r2SCAN gives Si5CSn4 in R3m (under biaxial strain of -1% in the (11-20) plane) a cell volume per atom of 23.2 Å^3/atom.
r2SCAN predicts that CaSc2CSn in P4/mmm has a cell volume per atom of 20.5 Å^3/atom.
MACE-MPA-0 (machine-learned potential) predicts that Cr4CN in I-4m2 has a cell volume per atom of 9.7 Å^3/atom.
GFN1-xTB (tight binding) predicts that 2H-niobium(IV) sulfide (remark: doubtful: it relaxed to a cell whose proportions differ from the given one's by over 8%) has a cell volume per atom of 16.3 Å^3/atom.
r2SCAN predicts that magnesium tetraboride in Pnma has a cell volume per atom of 8.9 Å^3/atom. In experiments on it, the volume is 9.04 Å³/atom (diffraction).
LDA gives C6H4F4Br2As2 in P-1 a cell volume per atom of 14.3 Å^3/atom.
SevenNet-0 (machine-learned potential) gives NbSn2 in Fddd a cell volume per atom of 22.8 Å^3/atom. In the lab, it shows a volume of 22.19 Å³/atom (diffraction).
r²SCAN+D3(BJ) gives CF5NS2 in P-1 (at 3 GPa) a cell volume per atom of 12.4 Å^3/atom. In the lab, CF5NS2 (P-1) at ambient pressure shows a volume of 15.72 Å³/atom (diffraction).
rev-vdW-DF2 gives Ga4TeS3 in Pm a cell volume per atom of 24.3 Å^3/atom.
MACE-MPA-0+D3(BJ) (machine-learned potential) predicts that Ca2Ti2SnO8 in C2/m (-1.5% axial strain in the [001] direction) has a cell volume per atom of 13.0 Å^3/atom.
r2SCAN predicts that cubic lead hafnium oxide in Pm-3m has a cell volume per atom of 14.0 Å^3/atom. Measurements on PbHfO3 (Pbam) find a volume of 14.10 Å³/atom (100 K, diffraction).
LDA gives Ga7P2As4Sb in R3m a cell volume per atom of 22.5 Å^3/atom.